{"formula": "hafnium(IV) silicate", "sg": "Cmmm, #65", "xc": "AM05", "formation energy [eV/atom]": -3.03, "measured": "HfSiO4 (I41/amd): formation enthalpy -2050 kJ/mol (powder, 298 K, drop solution calorimetry)"}
{"formula": "Sn5Se5S", "sg": "Cm", "xc": "SOGGA", "formation energy [eV/atom]": -0.42}
{"formula": "Cd1 Mo1 O6 Te1", "sg": "P-42_1m, #113", "case": "uniaxial ε_[110] = +3%, ε⊥ = 0", "xc": "rVV10", "energy relative to the unstrained cell [meV/atom]": 5.108, "uniaxial stress, positive in tension [GPa]": 3.627}
{"formula": "Cu2 La1 O4 Sc1", "sg": "P-3m1, #164", "xc": "r²SCAN", "volume [Å³/atom]": 15.5}
{"formula": "Nb3CrC2N2", "sg": "P3m1", "case": "on the lattice of Nb3MoC2N2", "xc": "r²SCAN", "density of states within about 0.2 eV of the Fermi level [states/eV per atom]": 0.555}
{"formula": "Co6 Ge6 U1", "sg": "P6/mmm, #191", "case": "ε_[11-20] = +1.6%, uniaxial", "xc": "PBEsol", "lattice constant a [Å]": 5.027, "lattice constant c [Å]": 7.785, "density [g/cm³]": 9.911, "mean distance to the nearest neighbour [Å]": 2.439, "shortest distance from Co to its first shell of neighbours [Å]": 2.416, "longest distance from Co to its first shell of neighbours [Å]": 2.658}
{"formula": "Cd3ZnS3Se", "sg": "Amm2", "xc": "MACE-MPA-0+D3(BJ) (machine-learned potential)", "bulk modulus [GPa]": 57}
{"formula": "Al7 As1 P3 Sb3", "sg": "Imm2, #44", "xc": "r²SCAN", "remark": "doubtful: it includes the strain energy of another functional's geometry", "formation energy [eV/atom]": -0.10}
{"formula": "In2 Rh1", "sg": "I4/mcm, #140", "xc": "HSE06", "density of states within about 0.4 eV of the Fermi level [states/eV per atom]": 0.409}
{"formula": "Hg2 S1 Sn1 Te2", "sg": "Imm2, #44", "xc": "r²SCAN", "density [g/cm³]": 8.219, "mean distance to the nearest neighbour [Å]": 2.874, "lattice constant a [Å]": 4.204, "lattice constant b [Å]": 6.068, "lattice constant c [Å]": 12.78, "mean distance from the Hg site to its 6 nearest neighbours [Å]": 3.022}
{"formula": "C10H6O6", "sg": "C2/c, #15", "case": "P = 0.5 GPa", "xc": "r2SCAN+D3(BJ)", "remark": "doubtful: two programs disagree under rVV10", "lattice constant a [Å]": 12.76, "lattice constant b [Å]": 6.574, "lattice constant c [Å]": 10.02, "shortest distance from H to its first shell of neighbours [Å]": 1.011, "change in volume [%]": -3.342, "measured": "C10H6O6 (C2/c): a = 13.226, b = 6.747, c = 10.358 Å (296 K, X-ray diffraction, on the paper's own axes)"}
{"formula": "B2 Ni3 Y1", "sg": "P6/mmm, #191", "xc": "LDA", "remark": "doubtful: it includes the strain energy of another functional's geometry", "formation energy [eV/atom]": -0.51}
{"formula": "CdMn2O4", "sg": "Imma", "xc": "HSE03", "bulk modulus [GPa]": 135}
{"formula": "Cu1 Mg1 Ru1 Zn1", "sg": "Pmmm, #47", "case": "(001) in-plane biaxial strain of +1.2%", "xc": "WC", "density of states within about 0.2 eV of the Fermi level [states/eV per atom]": 0.447, "mean Fermi velocity [10⁵ m/s]": 4.202, "energy relative to the unstrained cell [meV/atom]": 2.913, "mean in-plane stress, positive in tension [GPa]": 2.834}
{"formula": "B19 TiPt", "xc": "SG4", "density of states within about 0.2 eV of the Fermi level [states/eV per atom]": 0.984, "mean Fermi velocity [10⁵ m/s]": 3.344}
{"formula": "Ca2 F2 Te1", "sg": "P-3m1, #164", "case": "under biaxial strain of -1.5% in the (11-20) plane, other dimensions fixed", "xc": "vdW-DF2", "energy relative to the unstrained cell [meV/atom]": 4.407, "mean in-plane stress, positive in tension [GPa]": -1.958}
{"formula": "IrSn2", "sg": "Fm-3m", "case": "-1.5% biaxial strain in the (110) plane", "xc": "r²SCAN", "calculated band gap [eV]": 0.00, "measured": "unstrained IrSn2 (Fm-3m): band gap 0 eV (a metal, no gap)"}
{"formula": "Cd1 Cs1 La1 Se3", "sg": "Cmcm, #63", "xc": "HSE06", "density [g/cm³]": 4.920, "mean distance to the nearest neighbour [Å]": 2.885, "lattice constant a [Å]": 4.457, "lattice constant b [Å]": 16.20, "lattice constant c [Å]": 11.62}
{"formula": "dicesium uranyl tetrabromide", "sg": "C2/m, #12", "xc": "MACE-MPA-0 (machine-learned potential)", "formation energy [eV/atom]": -2.25}
{"formula": "O5 Ti1 W1", "sg": "Cm, #8", "xc": "r²SCAN", "calculated smallest direct gap [eV]": 1.970}
{"formula": "Cu8 Li1", "sg": "I4/mmm, #139", "xc": "MS-B86bl", "calculated band gap [eV]": 0.00}
{"formula": "Co1 Fe2 Mn3", "sg": "P2/m, #10", "case": "P = 8 GPa", "xc": "PBEsol", "magnetic moment [μB/atom]": 0.00}
{"formula": "Ge2 Pb1 Si1", "sg": "Amm2, #38", "case": "uniaxial ε_[100] = +1.6%, ε⊥ = 0", "xc": "r²SCAN", "density of states within about 0.2 eV of the Fermi level [states/eV per atom]": 0.057, "energy relative to the unstrained cell [meV/atom]": 2.072, "uniaxial stress, positive in tension [GPa]": 1.673}
{"formula": "TlCuO2", "sg": "P63/mmc", "case": "+3% biaxial strain in the (0001) plane", "xc": "SevenNet-l3i5 (machine-learned potential)", "volume [Å³/atom]": 16.6}